DFT results

| crystal | symmetry | system | theory | remark | result | experiment |
|---|---|---|---|---|---|---|
| Cd2SePo | I-42d, tetragonal | - | rVV10 | - | enthalpy of formation -0.37 eV atom⁻¹ | - |
| Cu2In | C2/c, monoclinic | +2.4% (010) biaxial strain | DFT (LDA) | - | calculated energy band gap 0.00 eV | - |
| H2InI3Br2 | P1, triclinic | - | r2SCAN+D3(BJ) | doubtful | hole eff. mass (directional harmonic avg.) 2.182 m_e | - |
| PdAlO2 | P63/mmc | - | DFT-PBEsol | - | lowest optical phonon frequency at Γ (imaginary shown as negative) 83.88 cm^-1; phonon contribution to the basal-plane electrical resistivity at 300 K 2.351 μΩ-cm; phonon contribution to the c-axis resistivity at 300 K 51.52 μΩ-cm; λ 0.058; mean free path of electrons at 300 K 67.63 nm | - |
| GaSbNP | P3m1, trigonal | - | PET-OMAD-S (machine-learned potential) | - | isotropic shear modulus μ (Hill approximation) 26.10 GPa; modulus of elasticity (Hill average) 69.50 GPa; elastic stiffness constant C11 118.8 GPa; elastic stiffness constant C12 62.23 GPa; elastic stiffness constant C13 35.17 GPa; elastic stiffness constant C33 117.9 GPa | - |
| HfTiMoNi | P4mm, tetragonal | - | DFT-PBEsol | - | volume 15.4 Å^3/atom | - |
| V2MoN3 | R32, rhombohedral | - | DFT-r2SCAN | - | lowest optical phonon frequency at Γ (imaginary shown as negative) 313.0 cm^-1 | - |
| MgPd2Ga | P4/mmm, tetragonal | - | DFT-HSE06 | - | θ_D^el 264.2 K | - |
| AgCu2I4 | I-4, tetragonal | - | OFR2 | - | enthalpy of formation -0.37 eV atom⁻¹ | - |
| Al5P2As3 | C2 | - | M06-SX | - | calculated energy band gap 2.15 eV | - |
| Na2TaBiO6 | R3 | - | DFT-r2SCAN | - | lowest optical phonon frequency at Γ (imaginary shown as negative) 61.31 cm^-1 | - |
| Mg2LaHgP3 | P6_3/mmc, hexagonal | +1.2% [11-20] uniaxial strain | CHGNet 0.3.0 (machine-learned potential) | without LO-TO splitting | maximum zone-center phonon frequency (no LO-TO splitting) 302 cm^-1 | - |
| SiSe2 | C2/c | - | DFT (LDA) | doubtful: it relaxed to a cell whose proportions differ from the given one's by over 8% | volume 26.0 Å^3/atom | SiSe2 (Ibam): volume = 28.25 Å³/atom (diffraction) |
| Ag2HgSnS2Te2 | Fmm2, orthorhombic | - | MACE-MPA-0+D3(BJ) (machine-learned potential) | - | maximum phonon frequency at Γ (simulation cell) 282.6 cm^-1 | - |
| R-Nb2O5 | - | +2% [010] uniaxial strain | DFT-PBEsol | - | strain energy E_s 3.686 meV/atom; σ (uniaxial, tension positive) 4.318 GPa | - |
| Ta10NiPt | C2/m, monoclinic | - | DFT-PBEsol | - | transverse sound velocity v_t of the polycrystalline aggregate 2.089 km s⁻¹; θ_D^el 273.1 K | - |
| wakefieldite (YVO4) | - | - | DFT-r2SCAN | - | a-axis lattice constant 7.131 Å; cell parameter along the c axis 6.296 Å; theoretical density 4.229 g cm⁻³; average nearest-neighbour interatomic distance 1.810 Å; average nearest-neighbor distance around Y (CN = 8) 2.370 Å | a = 7.12, c = 6.29 Å (zircon), density = 4.21 g/cm³ (wakefieldite, synthetic) |
| HfNb2Mo | P4/mmm, tetragonal | sheared by +3% between the [001] and [100] axes | DFT-HSE06 | - | calculated energy band gap 0.00 eV | - |
| Hf2SnNbO8 | Cmm2, orthorhombic | - | LAK | - | average DOS within approximately ±0.4 eV of the Fermi level 0.238 states/eV per atom | - |
| K2TiRuO6 | Fm-3m, cubic | - | SevenNet-0 (machine-learned potential) | - | polycrystalline longitudinal elastic wave velocity v_l 7.920 km s⁻¹; transverse sound velocity v_t of the polycrystalline aggregate 4.269 km s⁻¹; θ_D^el 616.5 K | - |
| Sr3Ga3Ge2SbO14 | P321, trigonal | +1.5% (0001) biaxial strain | SevenNet-l3i5 (machine-learned potential) | - | volume 14.3 Å^3/atom | - |
| NaCaCdInBr6 | R3 | - | DFT-r2SCAN | - | calculated energy band gap 2.74 eV | - |
| InGaPAs | Pmm2, orthorhombic | - | DFT-PBEsol | - | volume 24.0 Å^3/atom | - |
| Heusler MnRu2Sb | - | - | SevenNet-l3i5 (machine-learned potential) | - | enthalpy of formation -0.16 eV atom⁻¹ | - |
| rocksalt MgSe | Fm-3m, cubic | external pressure of 1.5 GPa | PBE0 | - | calculated minimum direct band gap 4.384 eV | MgSe (zinc blende, F-43m) at ambient pressure: band gap = 4.05 eV (300 K) |
| RuW2C2N | Amm2, orthorhombic | - | HISS | - | average DOS within approximately ±0.2 eV of the Fermi level 0.203 states/eV per atom | - |
| Ba2V3O9 | P21 | +0.75% uniaxial strain along [001] | DFT-PBEsol | - | lowest optical phonon frequency at Γ (imaginary shown as negative) 50.71 cm^-1 | - |
| VNb2 | Cmmm, orthorhombic | - | RPA@r2SCAN | - | enthalpy of formation 0.05 eV atom⁻¹ | - |
| Li2ScBO4 | I-4, tetragonal | - | DFT-PBEsol | doubtful | hole eff. mass (directional harmonic avg.) 3.504 m_e | - |
| CdScSbTe | R3m | - | PET-OMat-S (machine-learned potential) | without LO-TO splitting | maximum zone-center phonon frequency (no LO-TO splitting) 218 cm^-1 | - |
| Sc2HfC2 | Immm, orthorhombic | - | DFT-r2SCAN | - | enthalpy of formation -0.76 eV atom⁻¹ | - |
| LaNb2Ru3 | P4/mmm, tetragonal | - | PET-OMat-S (machine-learned potential) | - | volume 18.3 Å^3/atom | - |